[PBE+D3] In3AlP3As (Aem2), uniaxial [010] strain of +1%, laterally clamped: calculated smallest direct gap = 0.913 eV
[GW (G0W0@PBE)] barium monotelluride (Fm-3m), in the SrTe lattice: calculated smallest direct gap = 2.605 eV
[HSE06@PBE] cubic caesium lead iodide: calculated smallest direct gap = 1.735 eV
[GW (G0W0@PBE)] RbZnScN2 (P-4m2): calculated smallest direct gap = 2.662 eV
[HSE06 hybrid DFT] SC16 aluminium arsenide: calculated smallest direct gap = 0.989 eV [experiment: AlAs (F-43m): smallest direct gap 3.0 eV (298 K)]
[DFT (PBE)] AgScS2 (R3m): calculated smallest direct gap = 1.917 eV
[DFT (PBEsol)] LiAgIn2S4 (I-4): calculated smallest direct gap = 1.219 eV
[B3LYP] InAlN2 (P3m1), at 3 GPa: calculated smallest direct gap = 2.490 eV [experiment: Al0.5In0.5N (alloy, wurtzite, P63mc): optical gap 2.56 eV (film, sputtered on sapphire, degenerate n-type 10^20-10^21 cm-3, Burstein-Moss shifted)]
[HSE06@PBE] InGaSTe (Pmn21), -1.5% strain applied along the [100] axis: calculated smallest direct gap = 1.686 eV
[DFT (PBE)] Cd4Zn2S3Se3 (P3m1), biaxial ε∥ = +0.75%, (0001) plane: calculated smallest direct gap = 0.621 eV
[DFT (PBE)] Al3BiAs2O12 (C2): calculated smallest direct gap = 1.839 eV
[HSE06@PBE] PbZnS2 (P63mc), on the lattice of PbZnSe2: calculated smallest direct gap = 2.034 eV
[HSE06@PBE] K3Sb2Cl9 (P321), +3% equibiaxial strain in (0001), other strain components zero: calculated smallest direct gap = 3.577 eV
[HSE06@PBE] rutile GeO2 (P42/mnm), +2% uniaxial strain along [001]: calculated smallest direct gap = 3.242 eV [experiment: unstrained GeO2 (rutile, P42/mnm): band gap 4.68 eV]
[DFT-LDA] Ge2SbSe2I3 (Cmcm): calculated smallest direct gap = 0.815 eV
[HSE06 hybrid DFT] KRbAl2Ge2O8 (P3), biaxial ε∥ = +1%, (0001) plane: calculated smallest direct gap = 5.396 eV
[DFT (PBE)] rhombohedral aluminum trifluoride: calculated smallest direct gap = 7.444 eV [experiment: band gap 11.0 eV (approximate value)]
[PBEsol+SOC] aluminium nitride (Fm-3m): calculated smallest direct gap = 5.751 eV [experiment: AlN (F-43m): smallest direct gap 5.93 eV (film, spectroscopic ellipsometry)]
[DFT (PBEsol)] Zn2SeTe (P3m1): calculated smallest direct gap = 0.468 eV [experiment: ZnSe0.5Te0.5 (alloy, F-43m): band gap 2.3 eV]
[r2SCAN0] HfZrTi2O8 (P2): calculated smallest direct gap = 5.522 eV
[HSE06@PBE] hexagonal InGaO3, biaxial ε∥ = -1.5%, (11-20) plane: calculated smallest direct gap = 3.749 eV [experiment: unstrained InGaO3 (β-Ga2O3 type, C2/m): band gap 3.3 eV (approximate)]
[MS2] diarsenic pentaselenide (Fdd2), in the P2Se5 lattice: calculated smallest direct gap = 0.901 eV
[HSE06 hybrid DFT] Ba2SnTiO6 (P4/mmm), -2% biaxial strain in the (001) plane: calculated smallest direct gap = 3.502 eV
[GW (G0W0@PBEsol)] epsilon-iron monosilicide, biaxial ε∥ = +1.6%, (001) plane: calculated smallest direct gap = 0.211 eV [experiment: unstrained FeSi (P213): smallest direct gap 0.08 eV (single crystal, 4.2 K, infrared reflectivity and THz spectroscopy)]